Simulation summary

[DFT-HSE06] AgBiP2Se6 (R3): volume per atom = 29 A^3/atom [measured: AgBiP2Se6 (R-3): volume 25.30 Å³/atom (293 K, diffraction)]
[DFT-r2SCAN] trigonal lanthanum aluminum silicide (LaAlSi2) (P-3m1): formation enthalpy = -0.6 eV/atom
[DFT-r2SCAN] orthorhombic antimony trifluoride (Ama2): magnetic moment per atom = 0.0 μ_B/atom
[r2SCAN+rVV10] chalcostibite copper antimony disulfide (Pnma): mass per unit volume = 5.04 g/cm^3, signed distance to the hull of all other phases (positive above) = 2 meV per atom, cohesion energy = 3.60 eV/atom [measured: density 4.95 g/cm³ (chalcostibite)]
[DFT-HSE06] monoclinic GaCa2GeN (P21/m): computed smallest direct band-gap energy Eg,dir = 1.29 eV
[DFT-r2SCAN] Rb3MoN3 (Cmcm): computed smallest direct band-gap energy Eg,dir = 0.56 eV
[phonons alone in PBEsol, with the spins held in order, at 300 K] D03 Fe3Ge: intrinsic (phonon-limited) resistivity ρ at 300 K = 11.14 micro-ohm cm, electron MFP for e-ph scattering ℓe-ph(300 K) = 14.9 nm
[DFT-r2SCAN] cubic intermetallic Sc2BeZn (Fm-3m): volume per atom = 17 A^3/atom
[r2SCAN+rVV10] AgSb2Se3Br (P21/m): mass per unit volume = 5.99 g/cm^3, cohesion energy = 2.94 eV/atom
[r2SCAN+rVV10] orthorhombic PdTl2TeS (Pmc21): magnetic moment per atom = 0.0 μ_B/atom
[DFT-HSE06] BaPbBr3Cl (P21/m): computed smallest direct band-gap energy Eg,dir = 4.29 eV, computed band gap with SOC = 3.48 eV
[r2SCAN+rVV10] cubic intermetallic K2Pt (Fm-3m): formation enthalpy = 0.0 eV/atom
[DFT-r2SCAN] rhombohedral copper iron sulfide (Cu3FeS8) (R-3): spectral bandwidth of optical hyperbolicity = 0.00 eV, CIE 1976 a,b chroma = 7, L* = 59, colour coordinate a* = 6, b* component in CIE L*a*b* color space = -4, lowest plasma energy Ep over electric-field directions = 3.23 eV
[DFT-PBEsol] CuIn (P6/mmm): electron-phonon resistivity at 300 K = 9 micro-ohm cm
[DFT-r2SCAN] cubic intermetallic PtIn2 (Fm-3m): formation enthalpy = -0.6 eV/atom
[r2SCAN+rVV10] orthorhombic AuRb2ICl6 (Cmmm): volume per atom = 34 A^3/atom
[DFT-r2SCAN] monoclinic rubidium silver scandium telluride (RbAg2Sc3Te6) (C2/m): clamped-ion dielectric permittivity ε(∞) = 9.46
[DFT-r2SCAN] La3Ni2Ge3 (R-3m): formation enthalpy = -0.7 eV/atom
[DD-r2SCANH with spin-orbit coupling] monoclinic yttrium bismuth aluminum selenide (YBiAl2Se6) (Pm): offset of the lowest direct gap above the band gap computed with DD-r²SCANH = 0.23 eV
[r2SCAN+rVV10] cubic holmium antimonide (Fm-3m): mass per unit volume = 8.24 g/cm^3, signed distance to the hull of all other phases (positive above) = -298 meV per atom, density of states at the Fermi level = 0.11 per eV per atom
[r2SCAN+rVV10] Lu2CI2 (P-3m1): magnetic moment per atom = 0.0 μ_B/atom
[r2SCAN+rVV10] InF3 (R-3c): volume per atom = 14 A^3/atom [measured: volume 15.19 Å³/atom (diffraction)]
[a learned potential, on a structure that the potential relaxed and DFT didn't] LaTcAsO (P4/nmm): MLIP-relaxed volume (no DFT relaxation) = 18.05 A^3/atom, MLFF formation energy E_form of the MLFF-optimised structure without DFT re-optimisation = -1.967 eV/atom, ML-potential decomposition energy (negative if stable, structure relaxed by the potential and not by DFT) = -14 meV per atom
[phonons alone in PBEsol, at 300 K] orthorhombic intermetallic Mg2PdPt4Zn3 (Pmmm): electronic mean free path ℓ at T = 300 K = 36.1 nm
[optB86b-vdW] MoI2F6 (Cmmm): mass per unit volume = 4.20 g/cm^3, signed distance to the hull of all other phases (positive above) = 22 meV per atom, density of states at the Fermi level = 0.25 per eV per atom
[DFT-r2SCAN] tetragonal magnesium mercury indium telluride (Mg4Hg2In2Te) (I4/mmm): volume per atom = 23 A^3/atom
[DFT-HSE06] tetragonal thallium barium tantalum oxide (TlBa2Ta3O10) (P4/mmm): computed smallest direct band-gap energy Eg,dir = 3.85 eV
[DFT-r2SCAN] tetragonal calcium lanthanum sulfide (I-42d): mass per unit volume = 4.49 g/cm^3, signed distance to the hull of all other phases (positive above) = 14 meV per atom, cohesion energy = 5.60 eV/atom [measured: CaLa2S4 (I-43d): density 4.524 g/cm³]
[DFT-r2SCAN] orthorhombic potassium holmium titanium oxide (KHoTi2O6) (Pmc21): volume per atom = 12 A^3/atom
[r2SCAN+D4] rhombohedral AlGeTe3 (R-3): computed difference between the minimum direct gap and the fundamental band gap of the freestanding monolayer = 0.10 eV, IP of the freestanding monolayer = 5.53 eV, vacuum level difference across the freestanding monolayer = 0.00 eV, computed Eg(monolayer) − Eg(bulk) = 0.20 eV, 2D magnetization M2D of a freestanding layer = 0 μB per nm²
[RPBE] tetragonal strontium indium germanide (SrIn3Ge) (I4mm), compare: mixture: RPBE equilibrium volume = 30.01 A^3/atom, E_form (GGA-RPBE) = -0.217 eV/atom
[DFT-r2SCAN] tetragonal intermetallic ScZrZn (I4mm): formation enthalpy = -0.2 eV/atom